DFT results

Calculations on neutral N_i in MoTa (P4mm) (supercell size: 24 atoms, chemical potential limit: Ta-rich) with DFT (PBEsol) yield a formation enthalpy of -1.89 eV.

With DFT (PBEsol), we obtain for neutral O_i in Zn9Cu2Hf3 (C2/m) (28-atom supercell) a N(E) within ~0.4 eV of EF of 0.378 states/eV per atom.

Calculations on Cr3Mo5N8 (P3m1) with PET-OMat-S (machine-learned potential) yield a GH of 190.7 GPa, a Young's modulus E in the Hill approximation of 471.6 GPa, an elastic modulus C11 of 506.6 GPa, an elastic modulus C12 of 160.2 GPa, an elastic modulus C13 of 170.8 GPa and an elastic modulus C33 of 695.3 GPa.

Calculations on the Rb2O(11-20) surface (R-3m) (4.2 Å thick layer) with MGGAC (remark: doubtful: the cells may differ in a second way, such as a distortion that only some of them made, so their differences needn't come from the stated change) yield an IP of 1.61 eV.

With DFT (PBEsol), we obtain for a (010)-oriented film of SnNi2Sb (thickness: approx. 10 Å, indexing: ordered cell, substitution: Ge for outermost Sn) an average nearest-neighbour interatomic distance of 2.475 Å, a thickness d from the bottommost to the topmost atom of 8.798 Å and a substituent–host nearest-neighbor distance in the film of 2.378 Å.

Calculations on ordered Cd0.5Hg0.5Sn0.5Si0.5P2 (Ama2) with DFT (PBEsol) yield a ΔEf of -0.05 eV/atom.

Calculations on K_Ba (5-fold site) in Al6Ba5 (P-6m2) (1/15 substitution) with hybrid DFT (HSE06) yield a N(E) within ~0.4 eV of EF of 0.536 states/eV per atom.

With r2SCAN+D3(BJ), we obtain for a neutral V interstitial in CsVI3 (P63/mmc) (30-atom cell) (remark: not the ground state) a total magnetic moment per cell of 17 μ_B and a maximum site-projected spin moment of 2.791 μ_B.

With hybrid DFT (HSE06), we obtain for the InCuMg2S4(100) surface (I-42m) (11.2 Å thick layer) a computed VBM–CBM gap of 2.37 eV.

Experiment gives undoped GaS (P63/mmc) a band gap of 2.5 eV. Calculations on substitutional rhenium on the sulfur site in β-GaS (P63/mmc) (1-in-16 replacement) with hybrid DFT (HSE06) yield a computed widest gap in the density of states around EF of 1.245 eV, a computed energy separation between the highest filled and lowest empty states of 1.245 eV, a total magnetic moment per cell of 3 μ_B and a maximum site-projected spin moment of 2.365 μ_B.

Calculations on the Cd3SSeTe(100) surface (Imm2) (8.7 Å thick layer) with WC yield an IP of 5.44 eV.

Calculations on PdTi6Sb (Pm-3) with DFT (r2SCAN) yield a bulk modulus of 134 GPa.

With PET-OMat-S (machine-learned potential), we obtain for the NiHfSc(001) surface (Pnma) (15.3 Å thick layer) an E_surf of 1.51 J/m2.

With DFT (PBEsol), we obtain for neutral Vac_Au in SbAuF6 (P-1) (32-atom supercell) an average outward displacement of the defect's nearest neighbors of 0.143 Å and a displacement d_max of the most displaced host atom of 0.391 Å.

Measurements on PtSe2 (1T, P-3m1) find an optical gap of 0.83 eV (few layers, 2 layers, 4.5 K, spectroscopic ellipsometry). Calculations on a sheet of PtSe2 (R-3m) (3 layers) with HSEsol yield a computed VBM–CBM gap of 1.16 eV.

Calculations on O_C in perovskite AlTi3C (1/8 substitution) with DFT (LDA) yield a N(E) within ~0.4 eV of EF of 0.791 states/eV per atom.

With PET-OMAD-S+D3(BJ) (machine-learned potential), we obtain for an atomically thin sheet of ordered Hf0.5Zr0.5S2 (C2/c) (2-layer-thick film) a cleavage energy of 0.71 J/m2.

Calculations on Pd2NiPt3Ca3Ge6 (F222) with hybrid DFT (HSE06) (remark: doubtful: it includes the strain energy of another functional's geometry) yield a ΔEf of -0.78 eV/atom.

Calculations on Zr substituting for Hf in SrHfPt (P4/nmm) (1 in 8) with hybrid DFT (HSE06) yield a N(E) within ~0.4 eV of EF of 0.724 states/eV per atom.

Calculations on MnPd5 (C2/m) with hybrid DFT (HSE06) (remark: not the ground state) yield a net spin moment of 0.99 Bohr magnetons per atom.

Calculations on Ni substituting for Cu (2-fold site) in CuSbS2 (P-1) (1 in 8) with DFT (r2SCAN) yield a unit cell dimension a of 4.882 Å, a unit-cell edge length b of 6.340 Å, a c-axis lattice parameter of 12.31 Å, an average distance from the dopant site to its 2 nearest neighbors of 2.243 Å and a ΔV/V (per-atom volumes) of -1.624 %.

With DFT (r2SCAN), we obtain for the AuAsTe(001) surface (C2/m) (19.7 Å thick layer) a N(E) within ~0.2 eV of EF of 0.231 states/eV per atom.

Calculations on the PdCoSi4(11-20) surface (R-3m) (3.9 Å thick layer) with DFT (r2SCAN) yield a vacuum work function of 4.63 eV.

With HISS, we obtain for the Ru5Mo3(11-20) surface (P-6m2) (4.1 Å thick layer) a N(E) within ~0.2 eV of EF of 0.501 states/eV per atom.

Calculations on RuLi5O4 (C2/m) with DFT (r2SCAN) yield a ΔEf of -1.87 eV/atom.

With DFT (r2SCAN), we obtain for neutral B_i in ZnPd6La2 (P-3m1) (27-atom supercell) a displacement d_max of the most displaced host atom of 0.337 Å.

Calculations on TaV4Pd (Cmmm) with MACE-MPA-0 (machine-learned potential) yield an aggregate shear-wave velocity VS of 2.495 km/s and an elastic-constant Debye temperature TD of 340.6 K.

With PBEsol+D3, we obtain for H2MgHgO2F2 (Pm) (remark: doubtful: it includes the strain energy of another functional's geometry) a ΔEf of -1.79 eV/atom.

In the lab, bulk AlAu (monoclinic B31, P21/m) shows a band gap of 0 eV (metallic, no gap). With hybrid DFT (HSE06), we obtain for the AlAu(010) surface (Pnma) (5.3 Å thick layer) a computed VBM–CBM gap of 0.00 eV.

With DFT (r2SCAN), we obtain for Zn4CuCoMn2 (Pmmm) a computed VBM–CBM gap of 0.00 eV.

Calculations on Cu4Pt3 (I4/mmm) with MEAM (force field) yield a frequency of the lowest Γ-point optical mode (negative values denote imaginary frequencies) of 53.24 cm-1.

With r2SCAN+D3(BJ), we obtain for TaMoS3Se (Pmc21) a N(E) within ~0.4 eV of EF of 0.420 states/eV per atom.